{"formula": "the reaction Ru(C2H5)Cp(CO)2* → Ru(cyclo[CCHCHCHCH])(C2H5)(CO)2* + H* on Ru(0001) precovered with 3.1 C2H5 per nm²", "case": "1.59 nm² cell", "xc": "harmonic transition-state theory on r2SCAN+rVV10//rev-vdW-DF2", "remark": "the same calculation in rev-vdW-DF2 missed its lab check on clean surfaces' barriers; may be too fast, as any rise to the separated fragments isn't counted", "log10 of the forward rate constant in s⁻¹ (200 °C)": 8.5, "log10 of the forward rate constant in s⁻¹ (300 °C)": 9.3, "log10 of the forward rate constant in s⁻¹ (400 °C)": 9.8, "log10 of the reaction probability per collision from the gas (300 °C, if the layer doesn't block it)": 0.0}
{"formula": "gas-phase dissociative ionization e⁻ + GeMe2Br → GeMe2 + Br⁺ + 2 e⁻", "xc": "PBE0-D3(BJ)//ωB97X-D3(BJ)", "remark": "not checked against measurements; a structure keeps a stray imaginary mode", "thermochemical threshold energy at 0 K [eV]": 14.46}
{"formula": "regular Si–Si bond near the Si(001)/Si4O5N2 interface", "case": "1.0 Å into the Si from interface 1, total charge 0, reaction: among the atoms of Si-Si + HCl, a step that breaks Si-Si and Cl-H and forms Si-H, Si-Cl and Si-H", "xc": "HISS + transition-state theory with a kT/h prefactor", "remark": "one path at one site in one model; a more direct path may be much lower; not checked against measurements", "log10 of the zero-point-corrected forward rate per second (at 125 °C)": -2.2, "log10 of the zero-point-corrected forward rate per second (at 400 °C)": 4.2, "log10 of the zero-point-corrected reverse rate per second (at 125 °C)": 1.5, "log10 of the zero-point-corrected reverse rate per second (at 400 °C)": 6.4}
{"formula": "low-density amorphous structure of InGaZnO4 at 5.24 grams per cubic centimetre", "case": "O atom (bonded to 1 In and 2 Zn at 1.87 to 2.02 Å), quenched, defect-free, sample ID 3", "xc": "r2SCAN with semicore states", "remark": "such values missed their lab check; a learned potential made the glass", "quadrupole coupling C_Q of ¹⁷O [MHz]": 5.30}
{"formula": "LiRuGa2", "sg": "Fm-3m, no. 225", "xc": "PBEsol", "lattice constant a [Å]": 5.981, "experiment": "a = 6.077 Å (diffraction)"}
{"formula": "the gas-phase ion-pair formation e⁻ + SbMe2(NCO) → SbMe(NCO)⁺ + CH3⁻ + e⁻", "xc": "r2SCAN-D4//ωB97X-D3(BJ)", "remark": "not checked against measurements", "thermochemical threshold energy at 0 K [eV]": 10.23}
{"formula": "excess Al atom dissolved in OSG (SiCOH) with 1 methyl : 3 Si", "case": "charge 0 e, most stable site in each amorphous cell, cell-averaged", "xc": "r2SCAN", "remark": "this method missed its lab check; the glass is a bond-switching model", "distance from Al to its nearest atom [Å]": 1.70}
{"formula": "amorphous In-Ga oxide (In:Ga = 1:1)", "case": "Ga atom (bonded to 4 O; to 5 O without the defect; 2.98 Å from the defect) at interstitial H (charge -1; as H on metal; nearest metals Ga at 1.7 Å, In at 2.0 Å, In at 2.7 Å, Ga at 3.0 Å and In at 3.6 Å)", "xc": "LAK on r2SCAN geometries", "remark": "such values missed their lab check; a learned potential made the glass; usually not the lowest form at this charge", "quadrupole coupling C_Q of ⁷¹Ga [MHz]": -14.1}
{"formula": "monoclinic (P21/c) ZrO2 with Si on 12.5% of the cation sites, with the dopants clustered on neighbouring sites", "case": "stress-free, Zr28Si4O64 cell", "xc": "r2SCAN+rVV10", "remark": "the monoclinic phase is strongly distorted", "effective coordination number of Si": 5.0, "mean bond length of Si [Å]": 1.734, "effective coordination number of Zr": 6.4, "mean bond length of Zr [Å]": 2.130, "effective coordination number of O": 2.9, "mean bond length of O [Å]": 2.045}
{"formula": "substitutional defect Si_S in an unsupported 2H-WS2 sheet one monolayer thick", "xc": "rev-vdW-DF2", "remark": "such values missed their lab check", "transition level above valence band (-1/-2) [eV]": 2.26, "transition level below conduction band (-1/-2) [eV]": -0.40, "transition level relative to the vacuum level (-1/-2) [eV]": -3.66}
{"formula": "isolated HfO2(010) slab of 5 cation layers cleaved from the bulk polar orthorhombic Pmn21 phase", "case": "Miller indices referred to a 3.4 × 5.1 × 3.8 Å cell, clean surface", "xc": "r2SCAN+rVV10", "remark": "not checked against measurements", "polar displacement in the film's middle as a share of the bulk's (along the bulk's direction) [%]": 89, "polar displacement of the cations relative to the anions in the film's middle (in-plane magnitude) [Å]": 0.281, "polar displacement of the cations relative to the anions in the film's middle (out-of-plane magnitude) [Å]": 0.004}
{"formula": "α-gallium(III) nitride", "case": "fluorine-on-nitrogen substitution, charge +1, spin 1/2, about Cs symmetry, nucleus: Ga with 3 N at 1.90 to 1.91 Å and 1 F at 2.07 Å, 3.44 Å from the atom with the most spin, mean of 2 alike", "xc": "HSE06", "remark": "this charge is never the stable one", "quadrupole coupling eQVzz/h of ⁶⁹Ga [MHz]": 75.6, "field-gradient asymmetry η": 0.05, "net spin on the atom (in its Voronoi cell) [electrons]": 0.037, "net s spin on the atom (in its PAW sphere) [electrons]": 0.003, "net p spin on the atom (in its PAW sphere) [electrons]": 0.013, "net d spin on the atom (in its PAW sphere) [electrons]": 0.002}
{"formula": "gallium(III) arsenide (GaAs)", "sg": "F-43m, no. 216", "case": "zinc on a gallium site at a coherent twin boundary (CTB) on (111), rotation twin, q = -1, ΔE = E(defect at twin) − E(defect in bulk on the polar fault's lower-energy side)", "xc": "r2SCAN (VASP)", "remark": "not checked against measurements; uncertain by about 0.005 eV from the potential step across the fault", "site energy (1.2 Å from the fault's middle towards the anion face, in hexagonal stacking) [eV]": 0.004, "site energy (2.0 Å from the fault's middle towards the cation face, in cubic stacking) [eV]": 0.013, "site energy (4.5 Å from the fault's middle towards the anion face, in cubic stacking) [eV]": -0.001, "site energy (5.3 Å from the fault's middle towards the cation face, in cubic stacking) [eV]": 0.002}
{"formula": "non-crystalline In–Ga–Zn oxide with [In]:[Ga]:[Zn] = 1:1:2", "case": "O atom (bonded to 2 In and 1 Zn; 3.27 Å from the defect) at an O vacancy (charge 0; the missing O was bonded to 1 In, 1 Ga and 2 Zn; nearest metals Zn at 1.6 Å, Zn at 1.7 Å, In at 2.1 Å, Ga at 2.9 Å and Ga at 3.7 Å)", "xc": "LAK on r2SCAN geometries", "remark": "such values missed their lab check; a learned potential made the glass; includes a lasting rearrangement of the glass", "quadrupole coupling C_Q of ¹⁷O [MHz]": 6.27}
{"formula": "SiC", "sg": "F-43m", "case": "Si on C's site at the Si core of the Lomer edge dislocation, Burgers vector 1/2⟨110⟩, line along ⟨110⟩, glide plane (001), core structure: 5/7 ring, one defect per 12.3 Å of line", "xc": "HSE06 on r2SCAN geometries", "remark": "the same calculation in r2SCAN missed its lab check in Si; the crystal between the cell's cores is strongly sheared", "binding energy to the dislocation (positive if they attract, charge 0) [eV]": 4.36, "binding energy to the dislocation (positive if they attract, charge +1) [eV]": 4.73}
{"formula": "W6 cluster adsorbed on monolayer MoTe2", "case": "unreacted with the surface", "xc": "HSE06+D3(BJ)//r2SCAN+rVV10", "remark": "the same calculation in r2SCAN+rVV10 missed its lab check; rests on an intact structure that is metastable against reacting with the surface; the program warned about an electronic state", "energy of the heaped or upright form less the flat-lying form [eV]": -2.43}